DFT results

Compound; Symmetry; System; lab value; Method; Remark; Result
CdTi2; #139; -; -; PET-OMAD-S (machine-learned potential); -; "elastic constant C11 185.6 GPa; elastic constant C12 36.40 GPa; elastic constant C13 60.58 GPa; elastic constant C33 156.3 GPa; elastic constant C44 64.36 GPa"
AlB2-type zirconium diboride; -; -; C44 247.5 GPa (single crystal, 300 K), Poisson's ratio 0.144 (298 K), Debye temperature 910 K; PET-OMAD-S (machine-learned potential); -; "elastic constant C44 222.7 GPa; maximum zone-centre phonon frequency ω_max of the modelled cell 741.0 cm^-1; Poisson's ratio (Voigt–Reuss–Hill average) 0.151; polycrystalline P-wave velocity 8.885 km/s; transverse wave speed cT in a polycrystalline solid 5.698 km/s; Debye characteristic temperature from elastic data 862.6 K"
rutile SnO2; P42/mnm; +0.5% uniaxial strain along [001]; -; DFT-PBEsol; -; "energy difference ΔE with respect to the unstrained lattice 0.264 meV/atom; longitudinal stress in uniaxial tension (+) or compression (−) 1.469 GPa"
TiAl2; #71; -; -; DFT (LDA); -; "DOS within ~0.2 eV of EF 0.935 states/eV per atom; Fermi-surface average of vF 3.260 10⁵ m/s"
Al2TaTi; #123; -; -; PET-MAD-S 1.6 (machine-learned potential); without LO-TO splitting; top zone-centre optical mode 312 cm^-1
Ta; Im-3m; -; plasma energy 6.2 eV; DFT-r2SCAN; -; "DOS within ~0.2 eV of EF 1.252 states/eV per atom; Fermi-surface average of vF 6.194 10⁵ m/s; intraband plasma frequency ωp (isotropic average) 8.871 eV; ρ0λ averaged over transport directions 4.322 10⁻¹⁶ Ω m²"
Pd2LuSi2; #139; -; -; DFT-PBEsol; -; "DOS within ~0.2 eV of EF 0.495 states/eV per atom; shear modulus (VRH average) 52.40 GPa; Young's modulus E in the Hill approximation 140.6 GPa; elastic constant C11 201.5 GPa; elastic constant C12 89.14 GPa; elastic constant C13 135.1 GPa"
alpha-alane; -; at a pressure of 6 GPa; AlH3 (Pnnm) at ambient pressure: volume 9.52 Å³/atom (293 K, diffraction); DFT-PBE; -; mean atomic volume 7.5 Å³/atom